Relaxed structures from a DFT study of interstitial Co in SiC (F-43m)

They can include metastable forms, forms that only their symmetry keeps from distorting, and reference structures, such as a clean host or a free molecule. Many lattices were held, and may come from another functional.

A supercell with the defect (32 C, 1 Co and 32 Si atoms, charge +1, net moment 2 μB), relaxed in r2SCAN:
65
Lattice="0 8.7081 0 -8.7081 0 0 0 0 8.7081" pbc="T T T"
Si -4.36 0 0.017
Si -6.528 2.182 0.006
Si -2.21 2.209 0.033
Si -4.355 4.354 0.005
Si -0.001 4.359 0.017
Si -6.508 6.507 0.013
Si -2.183 6.527 0.006
Si -8.663 8.662 0.14
C -7.604 1.102 1.118
C -3.272 1.089 1.095
C -5.442 3.266 1.09
C -1.09 3.271 1.095
C -7.616 5.44 1.093
C -3.267 5.441 1.09
C -5.441 7.615 1.093
C -1.103 7.603 1.118
Si -2.194 0 2.183
Si -4.355 2.181 2.178
Si -0.001 2.193 2.183
Si -6.527 4.354 2.178
Si -2.182 4.354 2.178
Si -8.707 6.511 2.184
Si -4.355 6.526 2.178
Si -6.512 8.706 2.184
C -5.434 1.09 3.257
C -1.1 1.099 3.255
C -7.616 3.269 3.264
C -3.267 3.266 3.265
C -5.442 5.441 3.265
C -1.091 5.433 3.257
C -7.61 7.609 3.254
C -3.27 7.615 3.264
Si -0.001 0 4.268
Si -6.508 2.189 4.331
Si -8.707 4.36 4.335
Si -2.19 6.507 4.331
Si -4.361 8.706 4.335
Si -2.183 2.182 4.351
Si -4.355 4.354 4.35
Si -6.528 6.527 4.351
C -7.571 1.121 5.394
C -3.295 1.102 5.427
C -5.441 3.269 5.439
C -1.103 3.294 5.427
C -7.61 5.43 5.433
C -3.27 5.44 5.439
C -5.431 7.609 5.433
C -1.122 7.57 5.394
Si -6.444 0 6.532
Si -4.36 2.193 6.532
Si -8.663 2.316 6.486
Si -6.512 4.36 6.53
Si -2.194 4.359 6.532
Si -0.001 6.444 6.532
Si -4.361 6.511 6.53
Si -2.317 8.662 6.486
Co -0.093 0.092 6.624
C -5.432 1.099 7.631
C -7.604 3.294 7.634
C -3.272 3.271 7.621
C -5.434 5.433 7.622
C -1.1 5.431 7.631
C -3.295 7.603 7.634
C -1.148 1.146 7.679
C -7.571 7.57 7.653

A supercell with the defect (108 C, 1 Co and 108 Si atoms, charge +1, net moment 2 μB), relaxed in r2SCAN:
217
Lattice="0 13.0622 0 -13.0622 0 0 0 0 13.0622" pbc="T T T"
Si -4.371 0.003 0.012
Si -10.878 2.183 0.006
Si -6.533 2.181 0.004
Si -2.216 2.215 0.039
Si -8.704 4.358 0.002
Si -4.364 4.364 0.005
Si -0.003 4.372 0.012
Si -10.881 6.533 0.003
Si -6.531 6.531 0.002
Si -2.181 6.533 0.004
Si -13.059 8.697 0.011
Si -8.699 8.699 0.004
Si -4.358 8.705 0.002
Si -10.856 10.856 0.016
Si -6.533 10.881 0.003
Si -2.183 10.878 0.006
Si -8.697 13.06 0.011
Si -13.014 13.014 0.144
C -11.955 1.103 1.121
C -7.617 1.09 1.093
C -3.277 1.088 1.1
C -9.795 3.268 1.091
C -5.445 3.268 1.091
C -1.089 3.277 1.1
C -11.972 5.448 1.094
C -7.619 5.443 1.091
C -3.268 5.445 1.091
C -9.794 7.618 1.091
C -5.444 7.619 1.091
C -1.09 7.617 1.093
C -11.97 9.79 1.095
C -7.618 9.793 1.091
C -3.268 9.795 1.091
C -9.79 11.97 1.095
C -5.448 11.972 1.094
C -1.103 11.954 1.121
Si -6.533 0 2.183
Si -2.189 0.003 2.194
Si -8.704 2.18 2.181
Si -4.364 2.182 2.187
Si -0.003 2.19 2.194
Si -10.883 4.358 2.181
Si -6.532 4.357 2.18
Si -2.182 4.364 2.187
Si -8.706 6.53 2.179
Si -4.357 6.532 2.18
Si 0.001 6.533 2.183
Si -10.88 8.701 2.184
Si -6.53 8.706 2.18
Si -2.18 8.705 2.181
Si -13.057 10.866 2.198
Si -8.701 10.88 2.184
Si -4.358 10.883 2.181
Si -10.866 13.058 2.198
C -9.788 1.09 3.273
C -5.446 1.089 3.269
C -1.09 1.09 3.269
C -11.972 3.271 3.271
C -7.619 3.267 3.267
C -3.268 3.268 3.268
C -9.795 5.443 3.266
C -5.443 5.443 3.266
C -1.089 5.445 3.269
C -11.972 7.618 3.268
C -7.619 7.619 3.266
C -3.268 7.619 3.267
C -9.794 9.794 3.267
C -5.444 9.794 3.266
C -1.091 9.788 3.273
C -11.971 11.971 3.27
C -7.618 11.972 3.268
C -3.271 11.972 3.271
Si -8.701 -0.001 4.356
Si -4.36 0 4.356
Si 0.001 -0.001 4.356
Si -10.881 2.181 4.356
Si -6.531 2.179 4.354
Si -2.181 2.181 4.356
Si -8.706 4.357 4.353
Si -4.357 4.357 4.355
Si 0.001 4.36 4.355
Si -10.882 6.531 4.354
Si -6.531 6.531 4.354
Si -2.179 6.531 4.354
Si -8.705 8.706 4.355
Si -4.357 8.706 4.353
Si 0.001 8.701 4.356
Si -10.88 10.88 4.356
Si -6.531 10.882 4.354
Si -2.18 10.881 4.356
C -11.972 1.09 5.442
C -7.616 1.089 5.439
C -3.27 1.09 5.44
C -9.794 3.268 5.441
C -5.444 3.267 5.442
C -1.09 3.27 5.44
C -11.972 5.445 5.441
C -7.619 5.443 5.442
C -3.268 5.443 5.442
C -9.795 7.619 5.442
C -5.443 7.619 5.442
C -1.089 7.616 5.439
C -11.971 9.792 5.439
C -7.619 9.794 5.442
C -3.268 9.793 5.441
C -9.792 11.971 5.439
C -5.445 11.972 5.441
C -1.09 11.972 5.442
Si -10.873 0.002 6.519
Si -6.533 -0.001 6.524
Si -13.059 2.188 6.52
Si -8.699 2.181 6.522
Si -4.358 2.18 6.527
Si -10.88 4.361 6.524
Si -6.53 4.357 6.529
Si -2.179 4.358 6.527
Si -8.705 6.532 6.528
Si -4.357 6.53 6.529
Si 0.001 6.533 6.524
Si -10.882 8.705 6.528
Si -6.532 8.706 6.528
Si -2.181 8.699 6.522
Si -8.705 10.882 6.528
Si -4.361 10.88 6.524
Si -0.002 10.874 6.519
Si -2.188 13.06 6.52
C -9.784 1.089 7.607
C -5.45 1.09 7.611
C -1.099 1.099 7.604
C -11.97 3.272 7.613
C -7.618 3.268 7.617
C -3.268 3.268 7.618
C -9.794 5.444 7.617
C -5.443 5.443 7.618
C -1.09 5.45 7.611
C -11.971 7.616 7.615
C -7.619 7.619 7.618
C -3.268 7.618 7.617
C -9.795 9.795 7.618
C -5.444 9.794 7.617
C -1.089 9.783 7.607
C -11.962 11.963 7.603
C -7.616 11.971 7.615
C -3.272 11.97 7.613
Si 0 -0.001 8.616
Si -8.696 0.002 8.696
Si -10.856 2.192 8.679
Si -6.533 2.181 8.704
Si -2.183 2.183 8.701
Si -13.057 4.375 8.689
Si -8.701 4.361 8.703
Si -4.358 4.358 8.706
Si -10.88 6.533 8.703
Si -6.531 6.531 8.705
Si -2.18 6.533 8.704
Si -8.705 8.705 8.705
Si -4.361 8.701 8.703
Si -0.002 8.696 8.696
Si -10.88 10.88 8.703
Si -6.533 10.88 8.703
Si -2.193 10.856 8.679
Si -4.375 13.058 8.689
C -11.924 1.121 9.747
C -1.121 11.923 9.745
C -7.619 1.09 9.795
C -3.298 1.103 9.778
C -9.79 3.272 9.793
C -5.448 3.271 9.795
C -1.103 3.298 9.777
C -11.971 5.447 9.794
C -7.618 5.445 9.795
C -3.271 5.448 9.795
C -9.792 7.616 9.794
C -5.445 7.618 9.795
C -1.09 7.619 9.795
C -11.963 9.78 9.786
C -7.616 9.792 9.794
C -3.272 9.79 9.793
C -9.78 11.963 9.785
C -5.447 11.971 9.794
Si -13.015 2.322 10.838
Si -2.321 13.014 10.837
Si -10.793 -0.001 10.885
Si -6.533 -0.001 10.885
Si -8.697 2.188 10.882
Si -4.371 2.19 10.888
Si -10.866 4.375 10.88
Si -6.533 4.36 10.885
Si -2.189 4.372 10.888
Si -8.701 6.533 10.884
Si -4.36 6.533 10.885
Si 0.001 6.533 10.884
Si -10.873 8.696 10.887
Si -6.533 8.701 10.884
Si -2.188 8.697 10.882
Si 0.001 10.794 10.885
Si -8.696 10.874 10.887
Si -4.375 10.866 10.88
Co -0.099 0.096 10.984
C -9.781 1.099 11.985
C -5.446 1.09 11.975
C -1.151 1.151 12.037
C -11.954 3.298 11.988
C -7.617 3.27 11.975
C -3.277 3.277 11.974
C -5.446 5.445 11.974
C -1.09 5.446 11.975
C -9.788 5.45 11.976
C -11.972 7.619 11.975
C -7.616 7.616 11.974
C -3.27 7.617 11.975
C -9.784 9.783 11.975
C -5.45 9.788 11.976
C -1.099 9.781 11.984
C -11.922 11.923 12.007
C -7.619 11.972 11.975
C -3.298 11.954 11.988

A supercell with the defect (32 C, 1 Co and 32 Si atoms, charge +1, net moment 2 μB), relaxed in HSE06 with r2SCAN's correction to the forces for the k-mesh:
65
Lattice="0 8.6873 0 -8.6873 0 0 0 0 8.6873" pbc="T T T"
Si -4.349 0.001 0.016
Si -6.511 2.177 0.004
Si -2.204 2.208 0.032
Si -4.343 4.344 0.003
Si 0 4.35 0.016
Si -6.491 6.494 0.01
Si -2.177 6.512 0.005
Si -8.643 8.644 0.144
C -7.585 1.098 1.118
C -3.264 1.086 1.092
C -5.429 3.257 1.088
C -1.087 3.263 1.094
C -7.598 5.426 1.09
C -3.26 5.427 1.088
C -5.428 7.596 1.091
C -1.102 7.582 1.118
Si -2.188 0.001 2.177
Si -4.342 2.177 2.171
Si 0 2.189 2.177
Si -6.51 4.345 2.17
Si -2.175 4.344 2.171
Si -8.684 6.495 2.178
Si -4.343 6.512 2.171
Si -6.493 8.686 2.178
C -5.421 1.087 3.249
C -1.098 1.095 3.248
C -1.089 5.419 3.25
C -7.591 7.588 3.245
C -7.598 3.262 3.256
C -3.259 3.257 3.258
C -5.429 5.427 3.257
C -3.263 7.596 3.256
Si -8.683 0.001 4.254
Si -6.49 2.186 4.318
Si -2.176 2.177 4.339
Si -4.342 4.345 4.338
Si -8.684 4.351 4.322
Si -6.51 6.511 4.338
Si -2.182 6.494 4.319
Si -4.35 8.686 4.322
C -7.55 1.117 5.378
C -3.289 1.098 5.413
C -5.427 3.262 5.426
C -1.101 3.286 5.413
C -7.591 5.414 5.419
C -3.262 5.427 5.426
C -1.118 7.55 5.385
C -5.417 7.588 5.419
Si -6.426 0.001 6.511
Si -4.349 2.189 6.515
Si -8.639 2.316 6.467
Si -2.188 4.35 6.515
Si -6.493 4.351 6.512
Si -8.686 6.426 6.514
Si -4.349 6.495 6.512
Si -2.315 8.644 6.471
Co -0.096 0.102 6.612
C -5.42 1.095 7.613
C -7.585 3.286 7.616
C -3.266 3.263 7.603
C -5.421 5.419 7.604
C -1.098 5.416 7.614
C -7.556 7.55 7.634
C -3.289 7.582 7.617
C -1.147 1.141 7.662

A supercell with the defect (32 C, 1 Co and 32 Si atoms, charge +1, net moment 2 μB), relaxed in PBEsol with r2SCAN's correction to the forces for the k-mesh:
65
Lattice="0 8.7165 0 -8.7165 0 0 0 0 8.7165" pbc="T T T"
Si -6.535 2.183 0.005
Si -2.202 2.193 0.022
Si -4.361 4.36 0.007
Si -0.006 4.366 0.021
Si -6.531 6.519 0.022
Si -2.184 6.535 0.005
Si -4.353 8.714 0.02
Si -0.001 0.004 0.089
C -7.617 1.099 1.105
C -3.278 1.093 1.099
C -5.45 3.269 1.093
C -1.096 3.272 1.096
C -7.628 5.439 1.1
C -3.272 5.446 1.093
C -5.448 7.623 1.094
C -1.104 7.615 1.106
Si -6.523 0.002 2.177
Si -4.357 2.186 2.178
Si 0 2.195 2.176
Si -6.533 4.361 2.179
Si -2.186 4.36 2.182
Si -4.359 6.532 2.18
Si -0.005 6.518 2.174
Si -2.199 8.714 2.173
C -1.109 1.102 3.245
C -7.616 7.608 3.245
C -5.444 1.089 3.265
C -7.63 3.276 3.264
C -3.273 3.269 3.271
C -5.45 5.446 3.27
C -1.096 5.446 3.27
C -3.273 7.623 3.269
Si -0.05 8.668 4.227
Si -4.356 0.002 4.344
Si -6.503 2.216 4.324
Si 0 4.363 4.345
Si -2.184 2.183 4.356
Si -4.358 4.361 4.354
Si -6.535 6.534 4.356
Si -2.201 6.519 4.352
C -7.562 1.14 5.383
C -3.284 1.099 5.438
C -1.109 3.293 5.438
C -7.618 5.434 5.439
C -3.279 5.439 5.448
C -5.424 7.608 5.437
C -1.141 7.575 5.437
C -5.443 3.276 5.451
Co -8.615 0.114 6.435
Si -2.268 0.004 6.538
Si -4.355 2.195 6.537
Si -6.524 4.363 6.537
Si -2.2 4.366 6.543
Si -4.353 6.518 6.543
Si 0 6.452 6.537
Si -0.053 2.311 6.591
Si -6.406 8.668 6.587
C -5.424 1.102 7.646
C -7.617 3.292 7.647
C -3.275 3.272 7.633
C -5.449 5.446 7.634
C -1.104 5.433 7.642
C -3.286 7.615 7.641
C -1.144 1.107 7.681
C -7.616 7.575 7.678
